## CsCl-type CoFe
GGA-PBEsol results
net magnetic moment μ: 2.25 μB per atom
measured: saturation moment per atom = 2.35 μB (CsCl type (B2), atomically ordered)

## monoclinic barium copper tin fluoride (BaCuSnF6) in No. 5
HSE results
net magnetic moment μ: 0.11 μB per atom

## TiMnPdCd in Pmmm, +0.75% biaxial strain in the (010) plane
MS0 results
remark: doubtful
net magnetic moment μ: 0.40 μB per atom

## Co4CuIn5 in P4/mmm
HSE results
net magnetic moment μ: 0.53 μB per atom

## trigonal Ru-Al compound Ru7Al2 in No. 164
GGA-PBEsol results
net magnetic moment μ: 0.17 μB per atom

## rhombohedral Nb-Fe compound Nb6Fe7 in No. 166, P = 8 GPa
r²SCAN results
net magnetic moment μ: 0.85 μB per atom

## tetragonal Co-Cu-Al compound Co5CuAl4 in No. 123, P = 5 GPa
r²SCAN results
net magnetic moment μ: 0.15 μB per atom

## HfTaTi2O8 in C2/m, +4.5% biaxial strain in the (001) plane
HSE results
net magnetic moment μ: 0.08 μB per atom

## orthorhombic chromium sulfide chloride in No. 59, biaxially strained by +0.5% in the (001) plane
rev-vdW-DF2 results
net magnetic moment μ: 1.00 μB per atom

## Ba2FePbO6 in Fm-3m
HSE results
remark: not the ground state
net magnetic moment μ: 0.40 μB per atom

## monoclinic wolframite-type copper(II) tungstate in No. 13
r²SCAN results
remark: not the ground state
net magnetic moment μ: 0.17 μB per atom

## Gd2Pt5Si2 in P4/mmm
GGA-PBEsol results
net magnetic moment μ: 1.57 μB per atom

## orthorhombic vanadium niobium oxide (VNbO4) in No. 35, up-up-down spin configuration
r²SCAN results
net magnetic moment μ: 0.11 μB per atom

## tetragonal sodium manganese tin selenide (Na2MnSnSe4) in No. 82, uniaxial [001] strain of +2.4%, laterally clamped
HSE results
net magnetic moment μ: 0.00 μB per atom

## tetragonal Sb1 Te1 U1 in No. 139
LDA (VWN) results
net magnetic moment μ: 0.79 μB per atom
measured: Sb1 Te1 U1 (P4/nmm): saturation moment per atom = 0.64 μB (5 K, spontaneous moment from easy-axis magnetisation)

## monoclinic lithium cobalt oxide (Li4Co7O16) in No. 4
vdW-DF2 results
net magnetic moment μ: 0.41 μB per atom

## orthorhombic vanadium tantalum niobium oxide (V2TaNbO8) in No. 35, ferromagnetic configuration
r2SCAN+rVV10 results
net magnetic moment μ: 0.33 μB per atom

## rhombohedral Zr-Ir-Co compound Zr2IrCo in No. 166
r²SCAN results
net magnetic moment μ: 0.00 μB per atom

## rhombohedral Ir-Co-Ru compound IrCo3Ru in No. 160
GGA-PBEsol results
remark: doubtful
net magnetic moment μ: 0.75 μB per atom

## tetragonal Zr-Mn-Pd compound ZrMnPd6 in No. 123
DFT-LDA results
net magnetic moment μ: 0.51 μB per atom

## monoclinic Co-Pd-Ni compound Co2Pd2Ni3 in No. 8, applied [010]–[100] shear of +4.5%
OFR2 results
net magnetic moment μ: 0.91 μB per atom

## SrCaIrGaO6 in Cm
GGA-PBEsol results
net magnetic moment μ: 0.17 μB per atom

## hexagonal titanium indium carbide (TiIn3C3) in No. 194, fixed ScIn3C3 cell
HSE results
net magnetic moment μ: 0.14 μB per atom

## trigonal vanadium nickel silicide (V2Ni12Si7) in No. 147, fixed Hf2Ni12Si7 cell
GGA-PBEsol results
net magnetic moment μ: 0.22 μB per atom